{"compound": "Mg4Hf3ZrRh4Ga4", "space_group": "P-43m", "method": "rSCAN", "remark": "doubtful: it includes the strain energy of another functional's geometry", "formation energy referenced to the F-43m phases of MgHfRhGa and MgZrRhGa [meV/atom]": -0.406}
{"compound": "DyHg", "space_group": "Pm-3m", "method": "PBEsol", "volume per atom [Å^3/atom]": 25.1, "lab value": "volume 24.84 Å³/atom (diffraction)"}
{"compound": "NbWS3Se", "system": "neutral antisite sulfur on the selenium sublattice in a sheet, simulation box of 36 atoms", "method": "rMS-RPBEl", "remark": "doubtful", "work function φ [eV]": 5.76}
{"compound": "yttrium palladium zinc germanide (Y3PdZn3Ge2)", "space_group": "#189", "system": "(10-10) face, 17.8 Å thin film", "method": "r2SCAN+D3(BJ)", "average DOS within approximately ±0.2 eV of the Fermi level [states/eV per atom]": 0.410}
{"compound": "scandium niobium carbide (Sc2Nb3C4)", "space_group": "#12", "method": "PET-OMAD-S (machine-learned potential)", "volume per atom [Å^3/atom]": 12.7}
{"compound": "Sc2Co6B", "space_group": "Fm-3m", "system": "neutral Co vacancy, 36-atom cell", "method": "HSE06", "remark": "doubtful", "spin polarization near EF [%]": -38.80, "cell spin magnetic moment [μB]": 27.48}
{"compound": "hawleyite (CdS)", "system": "substitutional titanium impurity at the cadmium site, site fraction 1/16", "method": "DD-RSH-CAM", "remark": "doubtful", "cell spin magnetic moment [μB]": 2, "max. atomic spin moment ms [μB]": 1.613}
{"compound": "TaNbMoMn intermetallic", "space_group": "#99", "system": "(110) face, 8.8 Å thin film", "method": "PET-OMat-S (machine-learned potential)", "surface energy [J m⁻²]": 2.49}
{"compound": "Pb6SnSe4Te3", "space_group": "#8", "system": "neutral lead vacancy (site 1 of 6), 42-atom simulation cell, with respect to the elemental phases", "method": "PBEsol", "formation energy [eV]": 1.94}
{"compound": "CaAu2Al intermetallic", "space_group": "#166", "system": "(11-20) face, 6.7 Å thin film", "method": "HSE06", "calculated electronic band gap [eV]": 0.00}
{"compound": "Sc6SeS5", "space_group": "#12", "system": "substitutional oxygen impurity at the sulfur site (site 2 of 3), site fraction 1/20", "method": "MACE-MPA-0 (machine-learned potential)", "substitution energy E_sub [eV]": -1.20}
{"compound": "ε-CoSi", "system": "substitutional vanadium impurity at the cobalt site, site fraction 1/16", "method": "WC", "remark": "doubtful: it includes the strain energy of another functional's geometry", "substitution energy E_sub [eV]": 1.65}
{"compound": "LaCuZnGa2 intermetallic", "space_group": "#119", "method": "r2SCAN+SOC", "volume per atom [Å^3/atom]": 18.9}
{"compound": "scandium telluride (Sc2Te)", "space_group": "#12", "method": "PET-MAD-S 1.6 (machine-learned potential)", "enthalpy of formation [eV/atom]": -0.88}
{"compound": "α-W", "system": "bismuth at a substitutional site, site fraction 1/32", "method": "LDA", "average DOS within approximately ±0.4 eV of the Fermi level [states/eV per atom]": 0.519}
{"compound": "Ta3Mo intermetallic", "space_group": "#129", "system": "(001) face, 13.0 Å thin film", "method": "HSE06", "calculated electronic band gap [eV]": 0.00}
{"compound": "Ca3CoIn3Sn2 intermetallic", "space_group": "#189", "system": "neutral calcium vacancy, simulation box of 27 atoms", "method": "PBEsol", "average DOS within approximately ±0.4 eV of the Fermi level [states/eV per atom]": 0.557}
{"compound": "tungsten oxide (WO2)", "space_group": "#225", "method": "HSE06", "calculated electronic band gap [eV]": 0.00}
{"compound": "holmium copper sulfide (HoCuS2)", "space_group": "#62", "method": "HSE06", "remark": "not the ground state", "max. atomic spin moment ms [μB]": 3.992}
{"compound": "barium lead scandium oxide (Ba2PbSc4O9)", "space_group": "#166", "method": "MACE-MPA-0+D3(BJ) (machine-learned potential)", "elastic stiffness c44 [GPa]": 49.56, "highest Gamma-point phonon wavenumber of the calculated cell [cm^-1]": 717.3, "Poisson's ratio νH in the Hill approximation": 0.280, "longitudinal acoustic velocity (polycrystalline average) [km s⁻¹]": 6.159, "polycrystalline shear wave velocity [km s⁻¹]": 3.405, "elastic Debye temperature θD [K]": 464.5}
{"compound": "NbRu4CuAl4", "space_group": "Amm2", "method": "r²SCAN", "lattice parameter a [Å]": 3.099, "b [Å]": 4.220, "unit-cell edge length c [Å]": 21.01, "ρ [g cm⁻³]": 8.079, "average nearest-neighbor distance ⟨dNN⟩ [Å]": 2.573, "minimum interatomic distance [Å]": 2.496}
{"compound": "strontium hafnium vanadium oxide (SrHfV2O8)", "space_group": "#164", "system": "neutral oxygen vacancy (1-fold site), 36-atom simulation cell, with respect to the elemental phases", "method": "LDA", "remark": "doubtful: it includes the strain energy of another functional's geometry", "formation energy [eV]": 5.21}
{"compound": "Pd2AgSn4 intermetallic", "space_group": "#166", "system": "substitutional gallium impurity at the tin site (10-fold site), site fraction 1/16", "method": "r2SCAN+SOC", "remark": "doubtful: it includes the strain energy of another functional's geometry", "substitution energy E_sub [eV]": -0.10}
{"compound": "scheelite-type LuVO4", "space_group": "#88", "system": "substitutional selenium impurity at the oxygen site, 3.12% Se doping", "method": "mTASK", "calculated max. energy gap near EF [eV]": 2.115, "calculated HOMO-LUMO energy gap ΔEHL [eV]": 2.115, "lab value": "LuVO4 (I41/amd): optical gap 3.76 eV (at an unstated temperature, by optical absorption, on a single crystal)"}